Within r2SCAN+U, AuFeO₂ (P6₃/mmc) is found to have a volume of 12.5 Å³ per atom.

Within r2SCAN+rVV10, Al₂GaAgSb₂Te₂ (P4̄m2) is found to have a bulk modulus of 53 GPa.

Within DFT (r2SCAN), V₄LaBa₃O₁₂ (Im3̄m) is found to have a density of 6.50 g/cm³, an energy above competing phases of 38 meV/atom, a cohesive energy of 6.20 eV/atom and a states at Fermi level of 0.27 per eV per atom.

Sc₃C₄ (Immm) was studied in DFT (r2SCAN), where its lowest optical vibration equals 47 cm⁻¹, its highest vibration at Γ, without the longitudinal shift equals 1566 cm⁻¹ and its root-mean-square frequency of the vibrations equals 546 cm⁻¹.

PtNa₂Te₂ (Immm) was studied in HSE06+D3, where its volume equals 28.4 Å³ per atom.

Within DFT (r2SCAN), Ta₂Sc₅B₁₂ (P2/m) is found to have a density of 6.05 g/cm³, an energy above competing phases of 15 meV/atom, a cohesive energy of 6.70 eV/atom and a states at Fermi level of 0.25 per eV per atom.

aluminum niobate (I4₁md) was studied in hybrid DFT (HSE06), where its formation energy equals -2.87 eV per atom.

the ScNb₂MoC₃H (0001) surface (R3m) was studied in DFT-PBEsol, where its surface energy equals 1.82 J/m².

BiSnCs (Imm2) was studied in DFT (r2SCAN), where its volume equals 44.0 Å³ per atom.

Within an independent-particle absorption spectrum (r2SCAN+rVV10, shifted to HSE06's gap), MoNb₃Na₃Te₈ (P6₃/mmc) is found to have a calculated height of the onset of absorption above the band gap of 0.16 eV, a birefringence at 589 nm of 0.438 and a refractive index at 589 nm of 3.57.

When SnCs4O4 (P21/c) is measured, the volume is 25.88 Å³/atom (diffraction). Within DFT (r2SCAN), SnCs₄O₄ (Fddd) is found to have a volume of 26.4 Å³ per atom.

Ru₆ThY₂ (C2/c) was studied in DFT-PBEsol, where its density equals 10.69 g/cm³ and its states at Fermi level equals 0.97 per eV per atom.